Net moment: theory against experiment

Fe2CoGa (Fm-3m)
- calculated, LDA: 1.363 μB/atom
- calculated, PBE: 1.423 μB/atom
- calculated, revTPSS: 1.537 μB/atom
- calculated, r2SCAN: 1.739 μB/atom
- calculated, PBEsol: 1.399 μB/atom
- measured: 1.27 μB (saturation moment per atom, L2_1)

Ru2FeSn (Fm-3m)
- calculated, BLYP: 1.049 μB/atom
- calculated, LDA: 0.96 μB/atom
- calculated, PBE: 1.032 μB/atom
- calculated, r2SCAN: 1.087 μB/atom
- calculated, PBEsol: 1.025 μB/atom
- measured: 0.825 μB (saturation moment per atom, Heusler, 77 K, in a field of 7 kOe)

pyrochlore Lu2V2O7 (Fd-3m)
- calculated, r2SCAN: 0.182 μB/atom
- calculated, PBE+U: 0.182 μB/atom
- calculated, AM05: 0.182 μB/atom
- calculated, PBEsol: 0.182 μB/atom
- calculated, PBE0: 0.182 μB/atom
- measured: 0.169 μB (saturation moment per atom, pyrochlore, 4.2 K)
- measured: 0.176 μB/atom (at 5 K, by magnetisation measurements, on a polycrystal)

Heusler Rh2MnSn (Fm-3m)
- calculated, PBE: 1.19 μB/atom
- calculated, LDA: 1.143 μB/atom
- calculated, PBEsol: 1.17 μB/atom
- calculated, PBE0: 1.285 μB/atom
- calculated, r2SCAN: 1.26 μB/atom
- measured: 0.775 μB (saturation moment per atom, L21, spontaneous magnetisation at 4.2 or 5 K)

antiperovskite Mn4N (Pm-3m)
- calculated, r2SCAN: 1.162 μB/atom
- calculated, PBEsol: 0.308 μB/atom
- calculated, HSE06: 3.046 μB/atom
- calculated, PBE: 0.338 μB/atom
- calculated, MS-B86bl: 2.678 μB/atom
- measured: 0.2 μB (saturation moment per atom, 0 K)
- measured: 0.228 μB (saturation moment per atom, fcc)

URhAl (P-62m)
- calculated, LDA: 0.536 μB/atom
- calculated, HISS: 0.742 μB/atom
- calculated, TM: 0.656 μB/atom
- calculated, HSE06: 0.752 μB/atom
- calculated, r2SCAN: 0 μB/atom
- measured: 0.35 μB/atom (at 2 K, by magnetometry, on a single crystal)

Ag2NiAlF7 (Imma)
- calculated, r2SCAN: 0 μB/atom
- calculated, PBE+U: 0 μB/atom
- calculated, r2SCAN+U: 0 μB/atom
- measured: 0.00755 μB (saturation moment per atom, spontaneous moment, extrapolated to 0 K, magnetisation)

CrSBr (Pmmn)
- calculated, PBEsol: 1 μB/atom
- calculated, PBE+D2: 1 μB/atom
- calculated, PBE: 1 μB/atom
- calculated, HSE06: 1 μB/atom
- calculated, HSE03: 1 μB/atom
- measured: 0.9167 μB (saturation moment per atom, orthorhombic layered van der Waals, single crystal, in a saturating field, magnetization)